DFT results

Experiment gives unstrained C4H16B5NO11 (P1) a volume of 9.50 Å³/atom (120 K, diffraction). At the rVV10 level, C4H16B5NO11 in P1 (-0.75% biaxial strain in the (001) plane) (remark: doubtful: the cell isn't fully relaxed) shows a volume per atom of 9 Å³/atom.